{"formula": "orthorhombic Nb₂CuAl", "sg": "#47", "case": "+1% biaxial strain in the (001) plane, other dimensions held", "xc": "r²SCAN", "remark": "doubtful", "Fermi velocity averaged over the Fermi surface [10⁵ m/s]": 3.636}
{"formula": "hexagonal HfNbN₂", "sg": "#187", "xc": "SCAN", "remark": "doubtful", "Fermi velocity averaged over the Fermi surface [10⁵ m/s]": 4.657}
{"formula": "rhombohedral BaTiPCl", "sg": "#160", "case": "on the lattice of BaHfPCl", "xc": "GGA-PBEsol", "Fermi velocity averaged over the Fermi surface [10⁵ m/s]": 1.332}
{"formula": "cubic Au", "sg": "#229", "xc": "GGA-PBE", "Fermi velocity averaged over the Fermi surface [10⁵ m/s]": 13.82, "C11 [GPa]": 133.4, "C12 [GPa]": 142.6, "C44 [GPa]": 54.98}
{"formula": "hexagonal NiTe", "case": "-0.5% biaxial strain in the (0001) plane", "xc": "GGA-PBEsol", "remark": "doubtful", "Fermi velocity averaged over the Fermi surface [10⁵ m/s]": 4.941}
{"formula": "cubic Pd₂AgCu", "sg": "#225", "xc": "GGA-PBE", "Fermi velocity averaged over the Fermi surface [10⁵ m/s]": 3.437}
{"formula": "cubic IrCo₃", "sg": "#221", "case": "on the lattice of TiCo3", "xc": "GGA-PBEsol", "Fermi velocity averaged over the Fermi surface [10⁵ m/s]": 2.986, "maximum spin magnetic moment on a single atom [Bohr magnetons]": 1.202}
{"formula": "trigonal EuSnN₂", "sg": "#156", "case": "+1.6% biaxial strain in the (0001) plane, other dimensions held", "xc": "GGA-PBEsol", "Fermi velocity averaged over the Fermi surface [10⁵ m/s]": 0.867, "maximum spin magnetic moment on a single atom [Bohr magnetons]": 6.454}
{"formula": "NiCu", "sg": "R-3m", "case": "on the lattice of TiCu", "xc": "WC", "Fermi velocity averaged over the Fermi surface [10⁵ m/s]": 2.480, "spin polarization near EF [%]": -58.55, "maximum spin magnetic moment on a single atom [Bohr magnetons]": 0.426}
{"formula": "CsCl-type LiAg", "sg": "Pm-3m", "xc": "r²SCAN", "remark": "doubtful", "Fermi velocity averaged over the Fermi surface [10⁵ m/s]": 10.59}
{"formula": "SbSe3", "sg": "P4/mmm", "xc": "PBE+D3(BJ)", "remark": "doubtful", "Fermi velocity averaged over the Fermi surface [10⁵ m/s]": 10.56}
{"formula": "cubic Ag", "sg": "#225", "xc": "DFT-LDA", "Fermi velocity averaged over the Fermi surface [10⁵ m/s]": 14.37, "Voigt–Reuss–Hill shear modulus [GPa]": 38.23, "E_Hill [GPa]": 105.1, "C11 [GPa]": 166.3, "C12 [GPa]": 125.8, "C44 [GPa]": 58.43, "observed": "shear modulus 29 GPa (polycrystal, cast block, average over directions, torsion), Young's modulus 82.7 GPa (293 K, isotropic aggregate), C11 124 GPa (single crystal, 300 K), C12 93 GPa (cubic, single crystal, 298 K, adiabatic), C44 46.12 GPa (single crystal, 293 K, adiabatic)"}
{"formula": "hexagonal HfZrN₂", "sg": "#187", "xc": "MS2", "remark": "doubtful", "Fermi velocity averaged over the Fermi surface [10⁵ m/s]": 4.746}
{"formula": "rhombohedral PbVN₂", "sg": "#166", "xc": "r²SCAN", "Fermi velocity averaged over the Fermi surface [10⁵ m/s]": 5.008}
{"formula": "trigonal PbSnBi₂", "sg": "#156", "xc": "MS2", "remark": "doubtful", "Fermi velocity averaged over the Fermi surface [10⁵ m/s]": 5.946}
{"formula": "hcp Ir", "sg": "#194", "case": "+1.5% biaxial strain in the (11-20) plane", "xc": "GGA-PBEsol", "remark": "doubtful", "Fermi velocity averaged over the Fermi surface [10⁵ m/s]": 5.096}